First-principles data

## As1 Li1 S1 Se1 (Cm), under biaxial strain of -0.5% in the (100) plane
hybrid DFT (HSE06) results
lattice constant a: 5.425 Å
lattice constant b: 5.279 Å
lattice constant c: 5.649 Å
density: 3.967 g/cm³
mean distance to the nearest neighbour: 2.361 Å
shortest distance from S to its first shell of neighbours: 2.176 Å

## ordered GeTe₀.₅Se₀.₅ (P4/mmm)
r2SCAN+rVV10 results
lattice constant a: 4.087 Å
lattice constant c: 5.782 Å
density: 6.050 g/cm³
mean distance to the nearest neighbour: 2.890 Å
shortest distance from Te to its first shell of neighbours: 2.890 Å
longest distance from Te to its first shell of neighbours: 2.891 Å

## Ni2CoGaO6 (R3), +2% biaxial strain in the (0001) plane
DFT (r2SCAN) results
lattice constant a: 4.963 Å
lattice constant c: 13.00 Å
density: 6.146 g/cm³
mean distance to the nearest neighbour: 1.917 Å
shortest distance from Ni to its first shell of neighbours: 1.899 Å
longest distance from Ni to its first shell of neighbours: 2.076 Å

## Co6 Fe5 In1 (Immm), under biaxial strain of +0.8% in the (001) plane
DFT-PBEsol results
lattice constant a: 4.048 Å
lattice constant b: 5.798 Å
lattice constant c: 11.98 Å
density: 8.826 g/cm³
mean distance to the nearest neighbour: 2.408 Å
shortest distance from Fe to its first shell of neighbours: 2.374 Å

## C₂₂H₁₈N₂O₂S₄ (P2₁/c), at p = 2 GPa
r2SCAN+D3(BJ) results
lattice constant a: 17.84 Å
lattice constant b: 5.907 Å
lattice constant c: 8.765 Å
density: 1.692 g/cm³
mean distance to the nearest neighbour: 1.192 Å
shortest distance from C to its first shell of neighbours: 1.080 Å
observed: C22H18N2O2S4 (P21/c): a = 18.891, b = 6.409, c = 9.138 Å (single crystal, 298 K, single-crystal X-ray diffraction, on the paper's own axes)

## Ge1 La1 Mn1 (Pmmn), ↑↑↓↓
DFT-PBEsol results
lattice constant a: 4.175 Å
lattice constant b: 4.195 Å
lattice constant c: 7.070 Å
density: 7.157 g/cm³
mean distance to the nearest neighbour: 2.638 Å

## Cu6 O8 Zn1 (Fm-3m)
DFT (r2SCAN) results
lattice constant a: 9.024 Å
density: 5.195 g/cm³
mean distance to the nearest neighbour: 1.905 Å
shortest distance from Cu to its first shell of neighbours: 1.883 Å
longest distance from Cu to its first shell of neighbours: 1.883 Å

## Se4 V3 (P-1), uniaxially strained by +1.5% along [100]
DFT-PBEsol results
lattice constant a: 3.309 Å
lattice constant b: 6.059 Å
lattice constant c: 6.849 Å
density: 6.477 g/cm³
mean distance to the nearest neighbour: 2.460 Å
shortest distance from Se to its first shell of neighbours: 2.414 Å

## C15 NbCr2 (Fd-3m), at 4.5 GPa
DFT (r2SCAN) results
lattice constant a: 6.857 Å
density: 8.113 g/cm³
mean distance to the nearest neighbour: 2.564 Å
shortest distance from Nb to its first shell of neighbours: 2.843 Å
longest distance from Nb to its first shell of neighbours: 2.969 Å
change in volume: -1.748 %
observed: NbCr2 (C15, Fd-3m) at ambient pressure: density 7.7 g/cm³ (298 K); NbCr2 (MgCu2 type, Fd-3m) at ambient pressure: a = 6.99 Å

## ordered CoPSe₀.₇₅S₀.₂₅ (R3)
hybrid DFT (HSE06) results
lattice constant a: 7.793 Å
lattice constant c: 9.576 Å
density: 6.217 g/cm³
mean distance to the nearest neighbour: 2.237 Å
shortest distance from Se to its first shell of neighbours: 2.264 Å
longest distance from Se to its first shell of neighbours: 2.354 Å

## Ca3LaRh4Sn8 (Cm), at 3 GPa
DFT (r2SCAN) results
lattice constant a: 8.728 Å
lattice constant b: 14.76 Å
lattice constant c: 5.838 Å
density: 7.714 g/cm³
mean distance to the nearest neighbour: 2.782 Å
shortest distance from La to its first shell of neighbours: 3.004 Å

## O2 Sn1 Zn1 (P4mm)
r2SCAN+rVV10 results
lattice constant a: 3.875 Å
lattice constant c: 13.22 Å
density: 5.422 g/cm³
mean distance to the nearest neighbour: 2.095 Å

## Au1 Pt5 (P4/mmm)
DFT (r2SCAN) results
lattice constant a: 2.793 Å
lattice constant c: 12.04 Å
density: 20.73 g/cm³
mean distance to the nearest neighbour: 2.783 Å

## Pd10Au2SeS (I4/mmm), +2% uniaxial strain along [001]
DFT (r2SCAN) results
lattice constant a: 5.600 Å
lattice constant c: 14.33 Å
density: 11.60 g/cm³
mean distance to the nearest neighbour: 2.564 Å
shortest distance from Se to its first shell of neighbours: 2.512 Å
longest distance from Se to its first shell of neighbours: 2.512 Å

## O6 Se2 Zr1 (P-3m1), under biaxial strain of +3% in the (0001) plane
r2SCAN+D3(BJ) results
lattice constant a: 5.727 Å
lattice constant c: 5.050 Å
density: 3.996 g/cm³
mean distance to the nearest neighbour: 1.746 Å
shortest distance from O to its first shell of neighbours: 1.703 Å
longest distance from O to its first shell of neighbours: 1.703 Å
observed: unstrained O6 Se2 Zr1 (phase not stated): density 4.3 g/cm³

## MoRu3Ni2 (Amm2), -2% uniaxial strain along [100]
DFT (r2SCAN) results
lattice constant a: 4.158 Å
lattice constant b: 2.697 Å
lattice constant c: 13.74 Å
density: 11.14 g/cm³
mean distance to the nearest neighbour: 2.577 Å
shortest distance from Mo to its first shell of neighbours: 2.562 Å